First-principles data

We ran r2SCAN on ThOS (P4/nmm) and found that its volume is 17.9 Å^3/atom. When it is measured, the volume is 17.66 Å³/atom (diffraction).
When Ca<sub>3</sub>PtZn<sub>2</sub>(001) surface (Pnma) is calculated with r2SCAN, the WF is 3.02 eV.
When Sr<sub>2</sub>Te<sub>5</sub> (Cmcm) is calculated with r2SCAN+rVV10, the volume is 33.2 Å^3/atom.
We ran r2SCAN+rVV10 on Sr3LaZnRuO8 (Amm2) and found that its formation energy per atom is -2.64 eV/atom.
We ran r2SCAN+U+rVV10 on BiNiO(AsO<sub>4</sub>) (P-1) and found that its D<sub>calc</sub> is 6.85 g cm⁻³ and its E<sub>hull</sub> (compound itself excluded from the hull) is 3 meV/atom.
We ran r2SCAN on HfNbC<sub>2</sub> (C2/m) and found that its formation energy per atom is -0.88 eV/atom.
When LaAsSe (Pnma) is calculated with r2SCAN, the volume is 25.8 Å^3/atom.
We ran r2SCAN on the dilute limit of Mo doping in Hf<sub>4</sub>InN (P2/m) and found that its Mo solution energy E<sub>sol</sub> is 0.63 eV, its Mo solution enthalpy at saturation is 1.03 eV and its Mo solute misfit volume ΔV is -5.2 Å^3.